Simulation summary

* In2Ga3AlN6 (indium gallium aluminum nitride) (P3m1, #156): MS1 volume 12.6 Å³/atom
* B1 AlN, (001) biaxial strain, ε = -0.5%: MEAM (force field) volume 8.5 Å³/atom [lab value: unstrained AlN (P63mc): volume 10.43 Å³/atom (diffraction)]